Simulation summary

1T-HfSe2 (P-3m1), sheet, 4 layers
functional: DFT-PBE
VBM depth below vacuum: 5.71 eV

CsCl-type RuTi, (110) slab, 8.6 Å thick film
functional: DFT-PBEsol
surface formation energy: 2.82 J/m²

zinc blende Si0.5Sn0.5, (110) slab, slab thickness 8.6 Å, H-passivated
functional: DFT-PBE
conduction band minimum below the vacuum level: 3.47 eV

AsBr3Sr3 (No. 221)
functional: DFT (r2SCAN)
Poisson's ratio from the Hill-averaged bulk and shear moduli: 0.235
vL (polycrystal): 3.925 km s⁻¹
aggregate shear-wave velocity VS: 2.309 km s⁻¹
Debye temperature from elastic constants: 232.9 K

CaSnPb2 (P4/mmm), Sr substituting for Ca, 25% Sr
functional: DFT (r2SCAN)
length of lattice vector a: 4.891 Å
lattice parameter c: 4.885 Å
average distance from the dopant site to its 12 nearest neighbors: 3.502 Å
relative change in volume per atom: 1.310 %

SrMg2Bi2 (P-3m1), (11-20) surface, 4.8 Å film
functional: DFT-PBEsol
surface formation energy: 0.53 J/m²

Bi3SbSe3Te3, neutral vacant Te site (next to 4 Bi and 2 Sb) in a sheet, relative to the pure elements, supercell of 20 atoms
functional: DFT-PBEsol
defect formation enthalpy ΔHf: 1.81 eV

CoPtSi2, (010) thin film, thickness t ≈ 12 Å (ordered-cell indices)
functional: DFT-PBEsol
near-Fermi-level density of states (DOS, window half-width ≈ 0.2 eV): 0.309 states/eV per atom

marcasite-type RuTe2 (Pnnm), Bi substituting for Ru, 1 in 8
functional: WC
remark: doubtful: it includes the strain energy of another functional's geometry
energy of substitution: 2.65 eV

BaCClHf (No. 160), Ba-site Sr, with 14.3% strontium
functional: DFT-PBE
near-Fermi-level density of states (DOS, window half-width ≈ 0.4 eV): 0.362 states/eV per atom

H7Na5O18Se4 (No. 2), Se-site S (site 1 of 2), 1-in-4 replacement
functional: DFT-PBE
length of lattice vector a: 6.062 Å
lattice constant b: 7.357 Å
lattice parameter c: 9.980 Å
average distance from the dopant site to its 4 nearest neighbors: 1.501 Å
relative change in volume per atom: -2.100 %

monoclinic indium monoselenide, atomically thin sheet, 3L
functional: DFT (LDA)
calculated Eg: 1.25 eV
measured: InSe (R3m): band gap 1.39 eV (nanostructure, 7 layers, 300 K, Photoluminescence)